{"formula": "Hf2N2S", "sg": "P-3m1", "xc": "r2SCAN", "GH [GPa]": 90.08, "Hill-averaged Young's modulus [GPa]": 232.0, "stiffness matrix element C11 [GPa]": 316.7, "stiffness matrix element C12 [GPa]": 156.6, "stiffness matrix element C13 [GPa]": 103.0}
{"formula": "Al4PSb3", "sg": "R3m, rhombohedral", "xc": "rMS-RPBEl", "calculated energy band gap [eV]": 0.75}
{"formula": "Cd7S3Te4", "sg": "Imm2, orthorhombic", "xc": "r2SCAN", "formation energy [eV/atom]": -0.64}
{"formula": "Cs2SrCdCl6", "sg": "Fm-3m", "case": "+0.8% biaxial strain in the (110) plane", "xc": "HSE06", "calculated energy band gap [eV]": 5.51}
{"formula": "ScHOSe", "sg": "P21/m, monoclinic", "xc": "MACE-MPA-0 (machine-learned potential)", "bulk modulus [GPa]": 68}
{"formula": "Hf2Zr3NbN6", "sg": "P-6m2, hexagonal", "xc": "PBEsol", "bulk modulus [GPa]": 280}
{"formula": "Ni4Ga4SiGe", "sg": "C2/m, monoclinic", "xc": "HSE06", "formation energy [eV/atom]": -0.41}
{"formula": "Ru2Ge", "sg": "Fm-3m", "xc": "PBEsol", "lowest zone-center optical phonon frequency (negative if imaginary) [cm⁻¹]": 159.4}
{"formula": "V5Pt", "sg": "Cmmm, orthorhombic", "xc": "r2SCAN+SOC", "D(E) averaged from about 0.2 eV below to about 0.2 eV above EF [states/eV per atom]": 0.650}
{"formula": "Ta2WZrC4", "sg": "Cmmm, orthorhombic", "xc": "r2SCAN", "crystal density [g/cm^3]": 12.59, "⟨dNN⟩ [angstrom]": 2.220, "lattice constant a [angstrom]": 6.347, "b [angstrom]": 8.970, "unit-cell edge length c [angstrom]": 3.174, "mean distance between the zirconium site and the 6 closest atoms [angstrom]": 2.291}
{"formula": "beta-Li3Sb", "case": "+3% biaxial strain parallel to (001)", "xc": "SevenNet-0 (machine-learned potential)", "mean atomic volume [A^3/atom]": 17.9, "experiment": "unstrained Li3Sb (Fm-3m): volume = 17.75 Å³/atom (diffraction)"}
{"formula": "LaYTl2S4", "sg": "P2/m, monoclinic", "case": "+1.6% biaxial strain parallel to (001)", "xc": "r2SCAN", "elastic strain energy [meV atom⁻¹]": 3.839, "mean in-plane stress σ∥ (positive = tensile) [GPa]": 1.360}
{"formula": "YScPt", "sg": "P4/nmm", "xc": "LDA", "D(E) averaged from about 0.2 eV below to about 0.2 eV above EF [states/eV per atom]": 1.505}
{"formula": "BAl6Sb3As4", "sg": "C2/m, monoclinic", "xc": "PBEsol", "formation energy [eV/atom]": 0.12}
{"formula": "InGa5P6", "sg": "P31m, trigonal", "xc": "r2SCAN", "crystal density [g/cm^3]": 4.260, "⟨dNN⟩ [angstrom]": 2.373, "lattice constant a [angstrom]": 6.747, "unit-cell edge length c [angstrom]": 6.418, "mean distance between the phosphorus site and the 4 closest atoms [angstrom]": 2.394}
{"formula": "antiperovskite La3AlC", "xc": "N12-SX", "calculated energy band gap [eV]": 0.00}